Comparing methods with experiment: Young's modulus

### TaBe12 (I4/mmm)
| source | value | notes |
|---|---|---|
| r²SCAN | 335 GPa | calculated |
| PBE | 319.7 GPa | calculated |
| PET-OMat-S (machine-learned potential) | 316.4 GPa | calculated |
| lab | 310 GPa | ceramic, 298 K |

### B3 AlAs
| source | value | notes |
|---|---|---|
| PBEsol | 100.2 GPa | calculated |
| PET-OMat-S (machine-learned potential) | 99.63 GPa | calculated |
| HSE06 | 112 GPa | calculated |
| PBE0 | 112 GPa | calculated |
| BEEF-vdW | 102 GPa | calculated |
| r²SCAN | 113 GPa | calculated |
| PET-MAD-S 1.6+D3(BJ) (machine-learned potential) | 100.9 GPa | calculated |
| PBE | 99.76 GPa | calculated |
| lab | 116 GPa | - |

### cubic SrVO3 (Pm-3m)
| source | value | notes |
|---|---|---|
| r²SCAN | 288 GPa | calculated |
| r²SCAN+rVV10 | 296 GPa | calculated |
| r²SCAN+U | 263 GPa | calculated |
| PET-OMat-S (machine-learned potential) | 194.1 GPa | calculated |
| PBEsol | 300 GPa | calculated |
| lab | 224 GPa | - |

### thortveitite (Sc2Si2O7) (C2/m)
| source | value | notes |
|---|---|---|
| r²SCAN | 204 GPa | calculated |
| SevenNet-l3i5 (machine-learned potential) | 182.8 GPa | calculated |
| r²SCAN+U | 204 GPa | calculated |
| rigid-ion Morse (force field) | 217.7 GPa | calculated |
| PBE | 187 GPa | calculated |
| PBEsol | 190 GPa | calculated |
| HSE06 | 207 GPa | calculated |
| r²SCAN+rVV10 | 204 GPa | calculated |
| lab | 229 GPa | beta (type C), ceramic, 300 K, nanoindentation |

### Ti3AlC2 (P63/mmc)
| source | value | notes |
|---|---|---|
| MS2 | 329 GPa | calculated |
| r²SCAN | 326 GPa | calculated |
| PBE | 302 GPa | calculated |
| PBE0 | 353 GPa | calculated |
| PBEsol | 319 GPa | calculated |
| optB86b-vdW | 309 GPa | calculated |
| HSE06 | 347 GPa | calculated |
| MACE-MPA-0 (machine-learned potential) | 250 GPa | calculated |
| lab | 289 GPa | MAX phase |

### roaldite (Fe4N)
| source | value | notes |
|---|---|---|
| r²SCAN | 58 GPa | calculated |
| lab | 159 GPa | γ' |

### Au (Fm-3m)
| source | value | notes |
|---|---|---|
| HSE06 | 66.8 GPa | calculated |
| vdW-DF3-opt2 | 59 GPa | calculated |
| PBE+rVV10L | 60.37 GPa | calculated |
| LDA | 73.37 GPa | calculated |
| PET-OMAD-S (machine-learned potential) | 50.86 GPa | calculated |
| r²SCAN | 53.5 GPa | calculated |
| WC | 67.83 GPa | calculated |
| PBE | 54.86 GPa | calculated |
| lab | 78 GPa | 293 K |

### Ti3AlC (Pm-3m)
| source | value | notes |
|---|---|---|
| r²SCAN+rVV10 | 271 GPa | calculated |
| MACE-MPA-0 (machine-learned potential) | 220.8 GPa | calculated |
| PBE | 250 GPa | calculated |
| PET-OMAD-S (machine-learned potential) | 228.5 GPa | calculated |
| HSE06 | 288.9 GPa | calculated |
| r²SCAN | 266 GPa | calculated |
| PBEsol | 266.4 GPa | calculated |
| lab | 208.9 GPa | powder |